First-principles data

monoclinic InAlBP3 in Cm by HSE06 → unit-cell parameter a 12.44 angstrom, b-axis lattice constant 3.670 angstrom, c-axis length 5.416 angstrom, density 3.666 g/cm³, average nearest-neighbor distance 2.149 angstrom, avg. distance from Al to its 4 NNs 2.353 angstrom
trigonal Sn3Ge2Si in P3m1 by r²SCAN → unit-cell parameter a 4.307 angstrom, c-axis length 10.55 angstrom, density 5.188 g/cm³, average nearest-neighbor distance 2.629 angstrom
orthorhombic ZrSi2C3 in Imm2, uniaxially strained by +1.5% along [010] by HSE06 → unit-cell parameter a 3.209 angstrom, b-axis lattice constant 10.06 angstrom, c-axis length 4.503 angstrom, density 4.190 g/cm³, average nearest-neighbor distance 1.930 angstrom, minimum first-shell coordination distance d_min of C 1.877 angstrom
rhombohedral Pb3CdS2Se2 in R3m by HSE06 → unit-cell parameter a 4.202 angstrom, c-axis length 41.19 angstrom, density 7.561 g/cm³, average nearest-neighbor distance 2.938 angstrom
rhombohedral copper molybdenum bromide Cu2MoBr6 in R-3 by r2SCAN+D3(BJ) → unit-cell parameter a 6.567 angstrom, c-axis length 18.51 angstrom, density 5.061 g/cm³, average nearest-neighbor distance 2.367 angstrom, minimum first-shell coordination distance d_min of Mo 2.568 angstrom, d_max from Mo to its first coordination shell 2.568 angstrom
9R-zinc(II) sulfide in R3m by HSE06 → unit-cell parameter a 3.835 angstrom, c-axis length 28.23 angstrom, density 4.050 g/cm³, average nearest-neighbor distance 2.349 angstrom, avg. distance from S to its 4 NNs 2.350 angstrom [lab value: a = 3.82, c = 28.08 Å (9R), density = 4.13 g/cm³ (matraite (3R), calculated from cell for pure ZnS, X-ray)]
monoclinic Mg-In compound MgIn2 in C2/c by PBEsol → unit-cell parameter a 9.513 angstrom, b-axis lattice constant 5.521 angstrom, c-axis length 7.035 angstrom, density 5.934 g/cm³, average nearest-neighbor distance 3.127 angstrom, lattice angle β of the conventional cell 129.7 °
cubic Na3OI in Pm-3m by PBEsol → unit-cell parameter a 4.672 angstrom, density 3.451 g/cm³, average nearest-neighbor distance 2.529 angstrom [lab value: a = 4.689 Å (295 K, powder X-ray diffraction)]
rhombohedral Ge3C in R3m, uniaxially strained by -2.25% along [11-20] by r²SCAN → unit-cell parameter a 3.628 angstrom, c-axis length 18.18 angstrom, density 5.614 g/cm³, average nearest-neighbor distance 2.113 angstrom, minimum first-shell coordination distance d_min of C 1.992 angstrom, d_max from C to its first coordination shell 2.194 angstrom
rhombohedral rubidium lutetium gallium bromide Rb2LuGaBr6 in R-3 by PBEsol → unit-cell parameter a 8.064 angstrom, c-axis length 18.57 angstrom, density 4.263 g/cm³, average nearest-neighbor distance 2.891 angstrom, avg. distance from Br to its 2 NNs 2.866 angstrom
rhombohedral H4SnNCl3 in R3 by HSE06+D3 → unit-cell parameter a 7.349 angstrom, c-axis length 11.63 angstrom, density 2.227 g/cm³, average nearest-neighbor distance 1.596 angstrom, minimum first-shell coordination distance d_min of Cl 2.222 angstrom, d_max from Cl to its first coordination shell 2.222 angstrom
InAl2P2Sb in Cm, +1.2% uniaxial strain along [100] by r²SCAN → unit-cell parameter a 13.76 angstrom, b-axis lattice constant 4.125 angstrom, c-axis length 5.837 angstrom, density 3.905 g/cm³, average nearest-neighbor distance 2.453 angstrom, minimum first-shell coordination distance d_min of Sb 2.626 angstrom
monoclinic AgInTe2O8 in C2/m, +3% (001) biaxial strain by HSE06 → unit-cell parameter a 9.364 angstrom, b-axis lattice constant 6.080 angstrom, density 4.622 g/cm³, average nearest-neighbor distance 1.868 angstrom, minimum first-shell coordination distance d_min of Te 1.790 angstrom, d_max from Te to its first coordination shell 1.825 angstrom
triclinic BeZnGe2P2As2 in P1 by HSE06 → unit-cell parameter a 5.427 angstrom, b-axis lattice constant 5.428 angstrom, c-axis length 6.619 angstrom, density 4.498 g/cm³, average nearest-neighbor distance 2.269 angstrom
hexagonal titanium(IV) telluride (TiTe2) in P63/mmc by r2SCAN+rVV10 → unit-cell parameter a 3.763 angstrom, c-axis length 13.38 angstrom, density 6.135 g/cm³, average nearest-neighbor distance 2.787 angstrom [lab value: TiTe2 (P-3m1): density = 6.28 g/cm³]
cesium sodium iron chloride double perovskite by HSE06 → unit-cell parameter a 10.45 angstrom, density 3.247 g/cm³, average nearest-neighbor distance 2.703 angstrom, minimum first-shell coordination distance d_min of Cs 3.700 angstrom, d_max from Cs to its first coordination shell 3.700 angstrom [lab value: a = 10.333 Å (X-ray powder diffraction)]
tetragonal zinc orthosilicate (Zn2SiO4) in I-42m by r²SCAN → unit-cell parameter a 4.727 angstrom, c-axis length 7.693 angstrom, density 4.306 g/cm³, average nearest-neighbor distance 1.728 angstrom [lab value: Zn2SiO4 (willemite, R-3): density = 3.9 g/cm³]
Hf2RuCu in Fm-3m by r²SCAN → unit-cell parameter a 6.465 angstrom, density 12.82 g/cm³, average nearest-neighbor distance 2.799 angstrom, minimum first-shell coordination distance d_min of Hf 2.799 angstrom, d_max from Hf to its first coordination shell 2.799 angstrom
monoclinic Cs5K3S2Se2 in Cm by r²SCAN → unit-cell parameter a 18.88 angstrom, b-axis lattice constant 5.709 angstrom, c-axis length 9.858 angstrom, density 3.185 g/cm³, average nearest-neighbor distance 3.409 angstrom, lattice angle β of the conventional cell 99.97 °
orthorhombic sodium mercury bromide Na2HgBr4 in Cmmm by r²SCAN → unit-cell parameter a 8.427 angstrom, b-axis lattice constant 11.86 angstrom, c-axis length 4.143 angstrom, density 4.540 g/cm³, average nearest-neighbor distance 2.876 angstrom, avg. distance from Br to its 4 NNs 2.920 angstrom
tetragonal Zr-Nb-Sn compound ZrNbSn in I4/mmm by r²SCAN → unit-cell parameter a 4.045 angstrom, c-axis length 15.57 angstrom, density 7.895 g/cm³, average nearest-neighbor distance 2.898 angstrom, minimum first-shell coordination distance d_min of Sn 2.917 angstrom, d_max from Sn to its first coordination shell 2.960 angstrom
orthorhombic titanium telluride Ti5Te in Cmmm, under 8 GPa pressure by PBEsol → unit-cell parameter a 4.281 angstrom, b-axis lattice constant 12.55 angstrom, c-axis length 3.584 angstrom, density 6.330 g/cm³, average nearest-neighbor distance 2.711 angstrom
orthorhombic Cs-K-Au-Bi compound CsKAuBi in Ama2 by r²SCAN → unit-cell parameter a 7.238 angstrom, b-axis lattice constant 7.890 angstrom, c-axis length 11.38 angstrom, density 5.907 g/cm³, average nearest-neighbor distance 3.157 angstrom
orthorhombic Ta-V-Mo compound TaV3Mo4 in Pmmm by r²SCAN → unit-cell parameter a 3.109 angstrom, b-axis lattice constant 4.411 angstrom, c-axis length 8.704 angstrom, density 9.982 g/cm³, average nearest-neighbor distance 2.640 angstrom
Cu2ZnGeTe2Se2 in P1 by r²SCAN → unit-cell parameter a 5.810 angstrom, b-axis lattice constant 5.812 angstrom, c-axis length 7.059 angstrom, density 5.775 g/cm³, average nearest-neighbor distance 2.455 angstrom
monoclinic yttrium hafnium zirconium nitride Y4HfZrN6 in C2/m, -3.6% (001) biaxial strain by r²SCAN → unit-cell parameter a 5.619 angstrom, b-axis lattice constant 9.778 angstrom, c-axis length 5.908 angstrom, density 7.667 g/cm³, average nearest-neighbor distance 2.294 angstrom, minimum first-shell coordination distance d_min of N 2.247 angstrom
LaSc5O9 in Cm, -0.8% uniaxial strain along [010] by r²SCAN → unit-cell parameter a 13.84 angstrom, b-axis lattice constant 3.236 angstrom, c-axis length 8.184 angstrom, density 4.693 g/cm³, average nearest-neighbor distance 2.096 angstrom, minimum first-shell coordination distance d_min of La 2.277 angstrom
Ga2AlB3N2P4 in Cm by HSE06 → unit-cell parameter a 17.41 angstrom, b-axis lattice constant 3.296 angstrom, c-axis length 5.798 angstrom, density 3.707 g/cm³, average nearest-neighbor distance 1.868 angstrom, lattice angle β of the conventional cell 109.1 °
ScIn2N3 in Immm by PBEsol → unit-cell parameter a 3.255 angstrom, b-axis lattice constant 4.640 angstrom, c-axis length 9.650 angstrom, density 7.215 g/cm³, average nearest-neighbor distance 2.270 angstrom
monoclinic SrRu2S4O2 in C2 by r²SCAN → unit-cell parameter a 5.840 angstrom, b-axis lattice constant 10.19 angstrom, c-axis length 5.744 angstrom, density 4.387 g/cm³, average nearest-neighbor distance 2.160 angstrom, lattice angle β of the conventional cell 94.73 °
rhombohedral magnesium zinc selenide MgZnSe2 in R3m, -1.2% (0001) biaxial strain by r²SCAN → unit-cell parameter a 4.050 angstrom, c-axis length 20.32 angstrom, density 4.274 g/cm³, average nearest-neighbor distance 2.473 angstrom, minimum first-shell coordination distance d_min of Mg 2.518 angstrom, d_max from Mg to its first coordination shell 2.573 angstrom
tetragonal beryllium silver tin sulfide BeAg2SnS4 in I-42m by HSE06 → unit-cell parameter a 5.253 angstrom, c-axis length 12.31 angstrom, density 4.612 g/cm³, average nearest-neighbor distance 2.278 angstrom